First-principles data

r2SCAN+U predicts that F3Li4O2V (C2/m) has a magnetic moment of 0.00 μB per atom. r2SCANh gives O6SnSr2Ti (I4/m) a calculated band gap of 4.56 eV. r²SCAN predicts that dicalcium ferrite (Pmc21) has a largest altermagnetic splitting of 0.13 eV, a mean altermagnetic splitting of 0.036 eV and a lead of the best altermagnetic order over the best other of 35.4 meV per magnetic atom. r2SCAN+rVV10 predicts that hexagonal lanthanum tribromide (P63/m) has a calculated band gap of 3.61 eV. Experimentally, LaBr3 (P63/m) has a band gap of 5.3 eV. r2SCAN+rVV10 gives Ba2OTe (I4/mcm) a density of 5.63 g/cm³, an energy above competing phases of 204 meV/atom and a cohesive energy of 4.77 eV/atom. r²SCAN gives TiBeSi (Pnma) a formation energy of -0.59 eV per atom. HSE predicts that Mo2Nb2O11 (C2) has a calculated band gap of 3.57 eV. PBE+U gives FFe2O4Si (C2/c) a calculated band gap of 0.61 eV. HSE gives RbTlF3 (Fm-3m) a calculated band gap of 3.03 eV. PBEsol against the same mixture gives As14Ni3Th7 (Imm2) (compare: mixture) an energy in PBEsol above the mixture of its competing phases of 20 meV per atom. r²SCAN predicts that Ruddlesden–Popper O7Sr3V2 has a magnetic moment of 0.17 μB per atom. r²SCAN predicts that GaLi2Mg (F-43m) has a magnetic moment of 0.00 μB per atom. PET-MAD corrected by r2SCAN, by classical dynamics at 300 K predicts that CuO8W2Y (P-1) (temperature: 1200) has a linear thermal expansion at 300 K in dynamics under a potential corrected by DFT of 6.7 10⁻⁶/K. r2SCAN+U predicts that Cl4CrLi2 (Fdd2) has a magnetic moment of 0.57 μB per atom. HSE predicts that BeH8Li2N4 (I-42m) has a formation energy of -0.51 eV per atom. GGA-PBE predicts that cupric sulfide (P6522) has a magnetic moment of 0.00 μB per atom. r2SCAN+U predicts that FeKMnO4 (P1) has an energy above competing phases of -11 meV/atom. r2SCAN+U predicts that LiNiFe2F8 (P-1) has a volume of 11.3 Å³ per atom. r2SCAN+rVV10 gives Ca3K2O4 (R-3m) a formation energy of -2.48 eV per atom. r²SCAN predicts that rock-salt manganese mononitride (Fm-3m) has a largest atomic moment of 3.30 μB, a magnetisation of 0.00 T, a size of the spin polarisation at Fermi level of 0.0 % and a lead of parallel spins over the best other order of -121 meV per magnetic atom. In experiments on MnN (theta-MnN, tetragonally distorted NaCl type, I4/mmm), the ordered moment is 3.3 μB (for Mn, 300 K, neutron powder diffraction). r2SCAN+U gives BaNiO2 (Ima2) a largest atomic moment of 1.50 μB, a magnetisation of 0.00 T and a lead of parallel spins over the best other order of -87.2 meV per magnetic atom. HSE predicts that AlKS2 (I-42d) has a calculated least direct gap of 4.84 eV. r²SCAN gives Al3Hf2Li (R-3m) a density of 7.22 g/cm³, an energy above competing phases of 47 meV/atom, a cohesive energy of 4.54 eV/atom and a states at Fermi level of 0.34 per eV per atom. rev-vdW-DF2 gives Hf3S4Te2 (P-3m1) a volume of 24.4 Å³ per atom.